rVV10 gives PbGeCl₂I₂ (P1̄) a shear modulus (Hill average) of 4.55 GPa, a Young's modulus (Hill average) of 12.47 GPa, a Poisson's ratio (Hill average) of 0.369, a longitudinal speed of sound in a polycrystal of 2.116 km/s and a transverse speed of sound in a polycrystal of 0.964 km/s.

LDA gives delafossite copper aluminum dioxide (R3̄m) a volume of 9.6 Å³ per atom. Measurements on CuAlO2 (R-3m) find a volume of 10.04 Å³/atom (diffraction).

r2SCAN gives PdCu4Sb (F-43m) (at 4 GPa) a volume of 13.4 Å³ per atom.

r²SCAN+rVV10 predicts that Au₇Fe (Fm3̄m) (remark: not the ground state) has a net moment of 0.41 μB per atom.

WC gives LiLu2O3H (Immm) a hole mass (harmonic mean over directions) of 0.751 m_e.

PBEsol predicts that Ba₂SbAsO₇ (Imma) (remark: doubtful) has a static permittivity of 21.4.

r2SCAN predicts that LaBa₃C₄ (I4/mmm) (on the lattice of Ba3LaO4) has a mean distance to the nearest neighbour of 2.524 Å and a mean distance from the C site to its 6 nearest neighbours of 2.733 Å.

HSE06 predicts that YIn₂Sc₂N₅ (R3m) has an energy of formation of -1.06 eV per atom.

r2SCAN predicts that NbLaBa₂O₆ (R3̄) (+1.6% biaxial strain in the (0001) plane, other dimensions held) has an energy relative to the unstrained cell of 7.741 meV/atom and a mean in-plane stress, positive in tension of 4.597 GPa.

MEAM (force field) predicts that PdTi₅ (Cmmm) (+2% uniaxial strain along [100]) has a uniaxial stress, positive in tension of 1.754 GPa.

r2SCAN predicts that Heusler InCo₂Fe (Fm3̄m) has a density of 9.134 g/cm³, a mean distance to the nearest neighbour of 2.573 Å, a lattice constant a of 5.942 Å and a mean distance from the Fe site to its 8 nearest neighbours of 2.573 Å. As measured, InCo2Fe (Fm-3m) has a = 5.716 Å (diffraction).

LDA gives fluorite-type mercury difluoride (remark: without LO-TO splitting) a top optical phonon of 252 cm⁻¹.

rVV10 gives NiPtTe₄ (C2/m) a density of states within about 0.2 eV of the Fermi level of 0.528 states/eV per atom, a shear modulus (Hill average) of 25.95 GPa, a Young's modulus (Hill average) of 66.96 GPa and a Poisson's ratio (Hill average) of 0.290.

MACE-MPA-0 (machine-learned potential) gives NiPdO₂ (R3̄m) (-1% biaxial strain in the (0001) plane) (remark: without LO-TO splitting) a top optical phonon of 511 cm⁻¹.

HISS gives Au2B (Pnnm) a theoretical band gap of 0.00 eV.

r2SCAN gives In5Ga3Sb8 (R3m) (remark: metallic, and in good metals electrons carry most of the heat; the lattice part leaves out scattering by electrons, so may be too high) a lowest optical phonon at the zone centre (negative if imaginary) of 19.84 cm⁻¹, a mean lattice thermal conductivity at 300 K of 10.02 W/(m K), a lattice thermal conductivity across the c axis at 300 K of 10.88 W/(m K), a lattice thermal conductivity along the c axis at 300 K of 8.296 W/(m K) and a mean lattice thermal conductivity at 300 K with a single isotope of each element of 10.10 W/(m K).

r²SCAN+D3(BJ) gives OsNO₂F₆ (Cmmm) (at 6 GPa) a volume of 11.1 Å³ per atom.

HSE06 predicts that AgPtW (P4/nmm) has a lowest optical phonon at the zone centre (negative if imaginary) of 38.32 cm⁻¹.

PBEsol gives SnCs₂Cl₃I (I4mm) a hole mass (harmonic mean over directions) of 0.208 m_e, a shear modulus (Hill average) of 5.91 GPa, a Young's modulus (Hill average) of 15.65 GPa, an elastic constant C11 of 39.50 GPa and an elastic constant C12 of 6.98 GPa.

vdW-DF3-opt2 gives Y₅N (C2/m) a theoretical band gap of 0.00 eV.

r2SCAN gives NiRhSi₂ (P4mm) a resistivity times mean free path, ρλ (in the basal plane) of 14.19 10⁻¹⁶ Ω m² and a resistivity times mean free path, ρλ (along c) of 12.41 10⁻¹⁶ Ω m².

TPSS gives Sc₂SbSe (P4/mmm) (on the lattice of Sc2AsSe) a density of states within about 0.2 eV of the Fermi level of 0.392 states/eV per atom and a mean Fermi velocity of 6.191 10⁵ m/s.

OFR2 gives Ir₅W (Cmmm) a volume of 14.4 Å³ per atom.

r2SCAN predicts that InAl₃P₂Sb₂ (Cm) has a volume of 25.9 Å³ per atom.

SevenNet-l3i5 (machine-learned potential) gives Cd₂AuHf (F4̄3m) an energy of formation of -0.15 eV per atom.

r2SCAN gives Zn₄MgSeTe₄ (R3m) (at 2 GPa) a static permittivity of 9.5.

PET-MAD-S 1.6 (machine-learned potential) predicts that Si₃GeC₆ (Cm) (-0.75% biaxial strain in the (100) plane) has a volume of 10.0 Å³ per atom.

BLYP predicts that AuSr₂P (R3m) has a lowest optical phonon at the zone centre (negative if imaginary) of 50.29 cm⁻¹.

rVV10 predicts that WMo2O8 (P-3m1) has a volume of 15.6 Å³ per atom.

r2SCAN gives CsCl-type barium monotelluride (at 6 GPa) (remark: doubtful: two programs disagree under PBEsol) a mean lattice thermal conductivity at 300 K of 5.480 W/(m K) and a mean lattice thermal conductivity at 300 K with a single isotope of each element of 5.599 W/(m K).

r²SCAN+rVV10 gives CoTiSi (P4/nmm) (at 10 GPa) a volume of 12.4 Å³ per atom.

WC gives 3C-SiC (F-43m) (+1% biaxial strain in the (111) plane) a theoretical band gap of 1.21 eV. In experiments on unstrained SiC (β (cubic, diamond-type), F-43m), the band gap is 2.2 eV.